First-principles data

Compound, Symmetry, Theory, Result, observed
MoP4O12, P-1, DFT-HSE06, calculated smallest valence-to-conduction band separation at the same k-point 2.18 eV, -
V4O3F9, C2, DFT-HSE06, maximum absolute site-projected moment within V spheres 1.12 μB; maximum absolute site-projected moment within O spheres 0.27 μB, -
ScFeRuSi2, I-4m2, DFT-r2SCAN, density of states at the Fermi energy 0.53 per eV per atom, -
CaBiInCl6, P-31c, DFT-HSE06, calculated smallest valence-to-conduction band separation at the same k-point 3.73 eV; calculated E_g (with SOC) 2.56 eV; calculated direct band gap with SOC 2.56 eV, -
Mg3InGa12, P4/mmm, DFT-r2SCAN, ħω_p 8.21 eV; Fermi velocity v_F (rms) 11.8 ×10⁵ m/s; resistivity–mean free path product (ρλ) 9.15 ×10⁻¹⁶ Ω m²; plasma frequency along the direction where it is lowest 7.42 eV; largest principal value of ω_p 8.58 eV; electrical resistivity times electron mean free path (ρ·λ) for transport along the best axis 8.48 ×10⁻¹⁶ Ω m², -
Hf2Pd2Au2InAl, P-4m2, DFT-r2SCAN, width of the hyperbolic frequency range 0.00 eV; average interband contribution to Im(ε) in the 800–2500 nm range 27, -
LiAgPuO4, Imma, DFT-r2SCAN, formation energy -2.05 eV/atom, -
ScMn2BC, Cmcm, DFT-r2SCAN, average volume of scandium atoms by Bader partitioning 9.4 Å³; average volume of manganese atoms by Bader partitioning 10.6 Å³; average volume of boron atoms by Bader partitioning 11.3 Å³; average volume of carbon atoms by Bader partitioning 12.5 Å³, -
Mg3Fe3(PO4)4, P1, r2SCAN+U shifted to the HSE06 gap, refractive index at 589 nm for light polarized at 26° to b 1.62; 589 nm refractive index for polarization 26° off the c-axis 1.64; refractive index at 589 nm in a direction 37° from the a axis 1.65, -
Y6Mg5Ag, Cmmm, DFT-r2SCAN, (ρλ)_max (worst transport axis) 22.2 ×10⁻¹⁶ Ω m², -
K3VSi2O7, Cmcm, r2SCAN+U, formation energy -2.68 eV/atom, -
Yb3AuO6, P-1, DFT-r2SCAN, energy above the convex hull 0.0 meV/atom; E_coh per atom 5.34 eV/atom; density 10.39 g/cm³; formation energy with SOC -2.729 eV/atom, -
C13H18BrNO2, P21, r2SCAN+rVV10, ΔE(VB1–VB2) 0.00 eV, -
MgMnCu4Ga2, P4/mmm, DFT-r2SCAN, (ρλ)_max (worst transport axis) 14.2 ×10⁻¹⁶ Ω m²; current spin polarization 50 %, -
Ag3ZrBr2Cl6, C2/m, r2SCAN+rVV10, number of electrons in occupied 4d states per Ag atom 9.8; centre of gravity of the occupied Ag 4d states with respect to the Fermi energy -2.59 eV; number of electrons in occupied 4d states per Zr atom 2.4; number of electrons in occupied 4p states per Br atom 5.4; centre of gravity of the occupied Br 4p states with respect to the Fermi energy -2.18 eV; number of electrons in occupied 3p states per Cl atom 5.4, -
BaTeSe3, P21/m, DFT-HSE06, calculated smallest valence-to-conduction band separation at the same k-point 1.43 eV; calculated E_g (with SOC) 1.42 eV; calculated direct band gap with SOC 1.42 eV, -
MgSO4, F-43m, DFT-r2SCAN, bulk modulus B 68 GPa, MgSO4 (Cmcm): bulk modulus = 64.11 GPa (neutron powder diffraction to 6.4 GPa at room temperature)
Cu2PuBr6, P21/c, r2SCAN+U+rVV10, volume per atom 28.1 Å³/atom, -
Y2FeRu5B2, P4/mbm, DFT-r2SCAN, ħω_p 3.21 eV; Fermi velocity v_F (rms) 2.74 ×10⁵ m/s; resistivity–mean free path product (ρλ) 15.5 ×10⁻¹⁶ Ω m²; plasma frequency along the direction where it is lowest 1.94 eV; largest principal value of ω_p 4.83 eV; electrical resistivity times electron mean free path (ρ·λ) for transport along the best axis 7.97 ×10⁻¹⁶ Ω m², -
CsPbI2Br, I4/mcm, r2SCAN+rVV10, in-plane electron effective mass m*_ab 0.28 m_0; electron effective mass along the c axis 0.29 m_0, -
CuN4S4Cl2, Pnma, r2SCAN+rVV10, number of electrons in occupied 3d states per Cu atom 9.3; VBM-referenced center of mass of the occupied Cu 3d partial DOS -2.14 eV; number of electrons in occupied 2p states per N atom 3.8; VBM-referenced center of mass of the occupied N 2p partial DOS -3.55 eV; number of electrons in occupied 3p states per S atom 3.1; VBM-referenced center of mass of the occupied S 3p partial DOS -4.50 eV, -
YSiSe3, P21/c, r2SCAN shifted to the HSE06 gap, principal refractive index at 589 nm (axis close to the bc-plane normal) 2.87; real part of the refractive index for E ∥ b at 589 nm 2.89; 589 nm refractive index for polarization 5° off the c-axis 2.91, -
Cs2TlCuF6, Fm-3m, DFT-r2SCAN, magnitude of m_s(Cu) with SOC 1.11 μB, -
TaCoRu, P63/mmc, DFT-r2SCAN, net magnetic moment μ 0.00 μ_B/atom, -
Ag2PdCl4, Cmce, DFT-r2SCAN, electron DOS effective mass 4.8 m_0; conduction-band effective DOS at room temperature 2.6e+20 cm⁻³; splitting between the lowest and second-lowest conduction bands 0.00 eV; hole effective mass m_h* 1.2 m_0; density of states effective mass of holes 1.4 m_0; effective density of states in the valence band at room temperature 4.1e+19 cm⁻³, -
Li4Gd3Si4, Immm, DFT-r2SCAN, volume per atom 18.7 Å³/atom, -
HgCdO2, R-3m, r2SCAN shifted to the HSE06 gap, refractive index for 589 nm light polarised normal to the c axis 2.17; refractive index along the c axis at 589 nm 2.54, -
WCr2B4, Immm, r2SCAN + spin-orbit coupling, magnetocrystalline anisotropy constant 1.31 MJ/m³; magnetocrystalline energy 0.25 meV per magnetic atom, -
La2Rh2Si, C2/c, DFT-r2SCAN, number of electrons in occupied 5d states per La atom 2.1; centre of gravity of the occupied La 5d states with respect to the Fermi energy -2.45 eV; number of electrons in occupied 4f states per La atom 0.2; centre of gravity of the occupied La 4f states with respect to the Fermi energy -1.99 eV; number of electrons in occupied 4d states per Rh atom 8.3; centre of gravity of the occupied Rh 4d states with respect to the Fermi energy -2.68 eV, -
AgRu(SO4)2, C2/m, r2SCAN shifted to the HSE06 gap, "n(0) 1.87; ε_inf 3.51; refractive index at 589 nm 1.94; Δn(λ → ∞) 0.112; Δn at 589 nm 0.170; E_onset (direct absorption, α = 1/μm) 2.76 eV", -
La2PdGa3, P63/mmc, DFT-r2SCAN, number of electrons in occupied 5d states per La atom 2.3; centre of gravity of the occupied La 5d states with respect to the Fermi energy -2.25 eV; number of electrons in occupied 4f states per La atom 0.2; centre of gravity of the occupied La 4f states with respect to the Fermi energy -1.42 eV; number of electrons in occupied 4d states per Pd atom 9.2; centre of gravity of the occupied Pd 4d states with respect to the Fermi energy -3.32 eV, -
Ca4Rh2Ag, I4/mmm, DFT-r2SCAN, volume-normalized absorption cross section of a small nanosphere in water (400–700 nm) 32 μm²/μm³; volume-normalized absorption cross section of a small nanosphere in water (700–1350 nm) 6.7 μm²/μm³, -